DFT results

With PBEsol, we obtain for rhombohedral Ba3 Mo2 Nb2 O12 [R-3m, rhombohedral] a volume of 13 Å³/atom.
With r2SCAN+rVV10, we obtain for tetragonal Bi1 F1 Mg2 Se3 [P4/mmm, tetragonal] a volume of 23 Å³/atom.
With r2SCAN, we obtain for trigonal N2 Ti1 Y2 [P-3m1, trigonal] a volume of 16 Å³/atom.
Calculations on Ti3Ni8Zn5 [Pm-3m] with PBEsol yield a volume of 12 Å³/atom.
With r2SCAN+U, we obtain for CuRu2O6 [Immm] a volume of 11 Å³/atom.
Calculations on monoclinic ordered NaHg0.5Zn0.5As [P2_1/m, monoclinic] with r2SCAN+rVV10 yield a volume of 21 Å³/atom.
Calculations on orthorhombic cobalt diphosphide [Pnnm, orthorhombic] with r2SCAN+rVV10 yield a volume of 13 Å³/atom.
With r2SCAN, we obtain for trigonal Mo1 N4 Sr1 Zn2 [P3_121, trigonal] a volume of 14 Å³/atom.
With r2SCAN+rVV10, we obtain for RhNbF8 [P-1] a volume of 15 Å³/atom.
Calculations on monoclinic Gd2 Mo1 O5 [C2/m, monoclinic] with r2SCAN yield a volume of 14 Å³/atom.
Calculations on triclinic Hf1 K5 N1 O3 [P-1, triclinic] with r2SCAN yield a volume of 26 Å³/atom.
With r2SCAN, we obtain for hexagonal Ge1 O2 Ti2 [P6_3/m, hexagonal] a volume of 13 Å³/atom.
As measured, SrAuSb (P63/mmc) has a volume of 27.40 Å³/atom (diffraction). Calculations on SrAuSb [P-6m2] with r2SCAN+rVV10 yield a volume of 28 Å³/atom.
Calculations on trigonal B6 Co2 F3 N1 O12 [P3, trigonal] with r2SCAN+U+rVV10 yield a volume of 10 Å³/atom.
With r2SCAN, we obtain for orthorhombic Co1 Cr4 Ni3 V8 [Cmmm, orthorhombic] a volume of 12 Å³/atom.
With r2SCAN, we obtain for Ti5Cu8Al3 [Pm-3m] a volume of 14 Å³/atom.
Experimentally, ZrIr3 (Pm-3m) has a volume of 15.29 Å³/atom (diffraction). Calculations on L12 ZrIr3 with r2SCAN yield a volume of 15 Å³/atom.
With r2SCAN+rVV10, we obtain for Mg5CBi2 [Cmcm] a volume of 21 Å³/atom.
With r2SCAN, we obtain for orthorhombic La3 Sb1 Si3 [Cmcm, orthorhombic] a volume of 27 Å³/atom.
With r2SCAN, we obtain for Fe2Co2B [P4/nmm] a volume of 10 Å³/atom.
With r2SCAN, we obtain for monoclinic ordered In0.5Ga1.5O3 [C2/c, monoclinic] a volume of 11 Å³/atom.
Calculations on triclinic Cu2 O5 Sn2 [P-1, triclinic] with r2SCAN+rVV10 yield a volume of 12 Å³/atom.
Calculations on Sn3MoO6 [P6322] with r2SCAN+rVV10 yield a volume of 16 Å³/atom.
With r2SCAN+rVV10, we obtain for Sr2YAlO5 [C2/m] a volume of 13 Å³/atom.
With r2SCAN, we obtain for triclinic Cd5 K1 Ti1 [P-1, triclinic] a volume of 25 Å³/atom.
Calculations on NbPt3Si [Cmcm] with r2SCAN yield a volume of 15 Å³/atom.
Calculations on triclinic Co1 Cu1 F7 Sc1 [P1, triclinic] with r2SCAN+U yield a volume of 12 Å³/atom.
With r2SCAN+rVV10, we obtain for triclinic Al2 Mo1 Se4 [P-1, triclinic] a volume of 23 Å³/atom.
Calculations on Ti2B [I4/mcm] with r2SCAN yield a volume of 13 Å³/atom.
With r2SCAN+rVV10, we obtain for SbAs [R-3m] a volume of 26 Å³/atom.
Calculations on Zr3O2 [Cm] with r2SCAN yield a volume of 15 Å³/atom.
With r2SCAN, we obtain for rhombohedral Al2 N3 Zr1 [R3m, rhombohedral] a volume of 11 Å³/atom.